In3V3N8 in P-6 was studied in PET-OMat-S (machine-learned potential), where its bulk modulus equals 106 GPa.
Within MACE-MPA-0 (machine-learned potential), HfNb5N6 in C2/m is found to have a bulk modulus of 288 GPa.
metallic rhodium in Fm-3m was studied in LDA, where its bulk modulus equals 318 GPa. In experiments on it, the bulk modulus is 270.4 GPa (measurement temperature between 1 and 300 K).
Within SevenNet-l3i5 (machine-learned potential), MnFe2Pt4Ni5 in Pmmm is found to have a bulk modulus of 202 GPa.
YScIn2N4 in Fmmm was studied in PET-OMat-S (machine-learned potential), where its bulk modulus equals 160 GPa.
LiScF4 in R-3m was studied in GGA-PBE, where its bulk modulus equals 63 GPa.
Within SevenNet-l3i5+D3(BJ) (machine-learned potential), YSc2In2N5 in R3m is found to have a bulk modulus of 185 GPa.
Within PBE+D3(BJ), ZrSSe in P3m1 is found to have a bulk modulus of 37 GPa.
Within PET-OMat-S (machine-learned potential), D023 zirconium trialuminide in I4/mmm is found to have a bulk modulus of 100 GPa.
Within EAM (force field), L12 Pt3Ag in Pm-3m is found to have a bulk modulus of 258 GPa.
AuCu5Sn6 in P-3m1 was studied in PET-OMat-S (machine-learned potential), where its bulk modulus equals 72 GPa.
CdSnSSe in P4/mmm was studied in PET-MAD-S 1.6 (machine-learned potential), where its bulk modulus equals 60 GPa.
KYCdN2 in P-4m2 was studied in PET-MAD-S 1.6 (machine-learned potential), where its bulk modulus equals 43 GPa.
Within SCAN, Pt in Fm-3m is found to have a bulk modulus of 296 GPa. Experimentally, it has a bulk modulus of 278 GPa.
Within GGA-PBEsol, In2GaPAs2 in P-4m2 is found to have a bulk modulus of 63 GPa.
LiFeHfO4 in I-4m2 was studied in SevenNet-0 (machine-learned potential), where its bulk modulus equals 132 GPa.
L12-ordered NiPt3 was studied in AM05, where its bulk modulus equals 273 GPa.
B20 ruthenium monosilicide was studied in PET-OMAD-S (machine-learned potential), where its bulk modulus equals 203 GPa.
Within PBE+D3(BJ), SnZnS2 in Cm is found to have a bulk modulus of 37 GPa.
Within PBE+D3(BJ), ordered AlTe0.5Se0.5 in R3m is found to have a bulk modulus of 28 GPa.
Within MACE-MPA-0 (machine-learned potential), W3Ge2Si4 in Fmm2 is found to have a bulk modulus of 255 GPa.
SnSi7 in I-42m (on the lattice of GeSi7) was studied in GFN1-xTB (tight binding), where its bulk modulus equals 100 GPa.
Within SevenNet-l3i5 (machine-learned potential), Sr2ZrNbO6 in P4/mmm is found to have a bulk modulus of 160 GPa.
ordered InSe0.75S0.25 in P3m1 was studied in PET-MAD-S 1.6+D3(BJ) (machine-learned potential), where its bulk modulus equals 30 GPa.